Formula, Space group, Theory, Remark, Result, experiment
monoclinic Br3Li6N, P2_1/c, DFT (r2SCAN), -, volume per atom 18 A^3/atom, Br3Li6N (Fm-3m): volume = 17.59 Å³/atom (diffraction)
MgP2H4, I-4m2, DFT (r2SCAN), -, formation enthalpy -0.2 eV atom⁻¹, -
trigonal BCN, P3m1, DFT (r2SCAN), -, calculated E_g 4.5 eV, -
trigonal Be2Rh2RuZn, P-3m1, "the learned potential PET-MAD, at its own relaxed structure and not DFT's", -, "MLFF-relaxed volume 11.60 A^3/atom; ML-potential formation energy at its own relaxed geometry -0.342 eV atom⁻¹; E_hull (ML potential only, no DFT relaxation) 176 meV per atom", -
tetragonal Fe2P2Pr, I4/mmm, DFT (r2SCAN), 4f moments left out, magnetic moment per atom 0.0 Bohr magnetons per atom, -
cubic CoRhV6, Pm-3, DFT (r2SCAN), -, density 7.55 g/cm3; energy relative to competing phases 11 meV per atom; E_coh 5.03 eV atom⁻¹; N(E_F) 0.54 per eV per atom, -
FeBr2, Pnma, r²SCAN+U+rVV10, -, density 4.75 g/cm3; energy relative to competing phases 20 meV per atom, FeBr2 (P-3m1): density = 4.64 g/cm³ (298 K)
orthorhombic SiSr, Pnma, DFT (r2SCAN), -, magnetic moment per atom 0.0 Bohr magnetons per atom, -
tetragonal O2Pt, I4/m, HSE06+D3, -, volume per atom 13 A^3/atom, -
tetragonal NiO6Si2Sr, I4, r²SCAN+U, -, density 3.90 g/cm3; energy relative to competing phases 128 meV per atom, -
rhombohedral CrLiTe3V, R-3, r²SCAN+rVV10, -, maximum on-site magnetic moment 3.34 μB; magnetization 0.51 T; energetic preference for ferromagnetism over the lowest-lying alternative ordering 3 meV per magnetic atom, -
BaTiN2, I-42d, an optimally tuned hybrid (PBE-based), -, optimally tuned short-range exact-exchange fraction 12.7 %; position variance ⟨r²⟩ − ⟨r⟩² of the tuning Wannier function 2.25 Å², -
monoclinic LaS6Y3, P2_1/m, hybrid DFT (HSE06), -, magnetic moment per atom 0.0 Bohr magnetons per atom, -
tetragonal Al2CaMg2, I4/mmm, DFT (r2SCAN), -, magnetic moment per atom 0.0 Bohr magnetons per atom, -
CaIn2S4, R-3m, hybrid DFT (HSE06), -, calculated E_g (direct) 1.56 eV, "CaIn2S4 (Fd-3m): optical gap = 2.03 eV (powder, direct, hydrothermal microspheres, UV-Vis DRS Tauc plot)"
orthorhombic AlBCu2S4, Pmn2_1, hybrid DFT (HSE06), -, calculated E_g (direct) 2.83 eV, -